Computed values

At the PBE level, YNbO4 (Cmmm) (at 7.5 GPa) shows a volume per atom of 12.9 Å³/atom. Measurements on YNbO4 (C2/c) at ambient pressure find a volume of 12.22 Å³/atom (diffraction).

According to PBE, Ca2WMoO8 (C2) (-3.6% uniaxial strain along [010]) has a longest center-to-vertex distance in the W coordination polyhedron of 1.895 Å and a mean lateral strain ε_lat of 1.015 %.

At the LDA level, ordered In₀.₇₅Ga₀.₂₅Te (I422, no. 97) (under biaxial strain of +3% in the (110) plane) shows a total energy per atom referenced to zero strain of 10.62 meV/atom and an average in-plane stress (tensile positive) of 1.825 GPa.

At the LDA level, LiAsO₂ (R-3m, no. 166) shows a heat of formation of -1.52 eV/atom.